Simulation summary

Formula & Symmetry & Case & measured & Functional & Remark & Atomic volume [A^3/atom] \\
\hline
tetragonal GaGeMn & P4/nmm, tetragonal & spins alternating (110) planes & - & r²SCAN & - & 16.2 \\
Sc6Zn5In & Cmmm & - & - & N12 & - & 18.8 \\
tetragonal bismuth oxyselenide & I4/mmm, tetragonal & -0.75% uniaxial strain along [100] & unstrained Bi2O2Se (I4/mmm): volume 18.49 Å³/atom (diffraction) & r²SCAN & - & 18.6 \\
hexagonal lithium peroxide & P63/mmc, hexagonal & -0.75% uniaxial strain along [1-100] & unstrained LiO (P63/mmc): volume 8.47 Å³/atom (diffraction) & MACE-MPA-0 (machine-learned potential) & - & 8.6 \\
Sr6AlGaO2 & P4/mmm & P4/mmm order with 67% unlike pairs & - & PET-OMat-S (machine-learned potential) & - & 27.6 \\
rhombohedral F6MoSb & R-3, rhombohedral & - & - & PET-OMat-S (machine-learned potential) & doubtful: it relaxed to a cell whose proportions differ from the given one's by over 8% & 19.0 \\
Hg2Cd2S3Te & Cm & - & - & SCAN & - & 27.6 \\
monoclinic C6H18Cl4P2Si & P21/c, monoclinic & - & volume 11.17 Å³/atom (120 K, diffraction) & PET-OMAD-S+D3(BJ) (machine-learned potential) & - & 10.3 \\
tetragonal Al2Cu2Hf2IrPt & P-4m2, tetragonal & - & - & PET-OMat-S (machine-learned potential) & - & 15.7 \\
cubic strontium nitride chloride & Fd-3m, cubic & - & Sr2NCl (R-3m): volume 22.81 Å³/atom (diffraction) & HSE06 & - & 22.9 \\
R-niobium(V) oxide & C2/m, monoclinic & -1% biaxial strain in the (010) plane & unstrained Nb2O5 (C2/m): volume 14.64 Å³/atom (diffraction) & HSE06 & - & 13.7 \\
α-molybdenum diboride & - & -3% biaxial strain in the (11-20) plane & unstrained MoB2 (P6/mmm): volume 8.27 Å³/atom (diffraction) & PET-MAD-S 1.6 (machine-learned potential) & - & 8.4 \\
tetragonal CrNi4 & I4/m, tetragonal & - & - & MACE-MPA-0 (machine-learned potential) & - & 11.1 \\
orthorhombic BFS & Amm2, orthorhombic & - & - & rev-vdW-DF2 & doubtful: two programs disagree under rev-vdW-DF2 & 17.4 \\
CdGePSb & C2 & - & - & PBEsol & - & 26.2 \\
CsRbPtH4 & I-4m2 & -1% uniaxial strain along [100] & - & r²SCAN & - & 22.6 \\